Simulation summary

compound; symmetry; system; theory; remark; computed band gap [eV]; measured
trigonal IMgO6Tl; P312, #149; at 8 gigapascals; M08-SO; -; 5.37; -
tetragonal strontium acetylide (SrC2); P4_2/mnm, #136; -; evGW@r2SCAN; -; 4.90; -
monoclinic BaSnZn; C2/m, #12; -; HSE06 hybrid DFT; -; 0.00; -
K2TaNbO6; Imm2; +1% biaxial strain in the (010) plane; rev-vdW-DF2; -; 2.26; unstrained KTa0.5Nb0.5O3 (alloy): band gap 3.6 eV
tetragonal Au5MgSr; I-4m2, #119; -; DFT-LDA; -; 0.00; -
hexagonal BrCaNSr; P6_3mc, #186; -; GW (G0W0@HSE06); -; 3.86; -
orthorhombic NbW2; Cmmm, #65; -; HSE06 hybrid DFT; -; 0.00; -
tetragonal CsMg2NaSb2; P4mm, #99; -; HSE06 hybrid DFT; -; 1.41; -
HP1-SiS2; P21/c; at 2 GPa; r2SCAN+D3(BJ); -; 3.08; -
triclinic As2Cd2Ge2P2PbSn; P1, #1; -0.8% isotropic strain within the (100) plane; rVV10; -; 0.00; -
PbCd2ZnSe4; Pm; -; DD-RSH-CAM; -; 1.56; -
CsNa2InCl6; R3; -; HSE06 hybrid DFT; -; 5.03; -
monoclinic Ca2MnN2; C2/m, #12; -; HSE06 hybrid DFT; "not the ground state; doubtful"; 0.21; -
orthorhombic N4TaV3; Cmm2, #35; -; HSE06 hybrid DFT; -; 0.00; -
triclinic AgCdLiSe3SiTe; P1, #1; -; evGW0@PBEsol; -; 1.88; -
Ba2Ta2O7; Imma; +3.6% shear strain between [001] and [010]; HSE06 hybrid DFT; -; 4.54; -
rhombohedral CHf2Te; R-3m, #166; -; HSE06 hybrid DFT; -; 0.00; -
triclinic AuIn2LuO6; P-1, #2; -; HSE06 hybrid DFT; -; 3.28; -
tetragonal KNaTe2Zn; I-4m2, #119; -; r2SCAN+D3(BJ)-ATM; -; 1.56; -
hexagonal Al2N3Sc; P-6m2, #187; -; DSH; -; 4.05; -
rhombohedral ordered In0.2Al0.8N; R3m, #160; -; DD-PBE0; -; 2.91; In0.2Al0.8N (alloy, P63mc): band gap 4.44 eV (film, in the basal plane, 300 K, spectroscopic ellipsometry)
Li3SbS4; P-43m; +0.5% biaxial strain in the (001) plane; DFT-LDA; -; 1.10; -
monoclinic Cd2Hg2S3Se; C2, #5; -; WC; doubtful: the gap is so narrow that the bands may be crossed or inverted; 0.05; -
tetragonal CuGa2Pt4Y; P4/mmm, #123; constrained to the YRh4CuGa2 lattice; HSE06 hybrid DFT; -; 0.00; -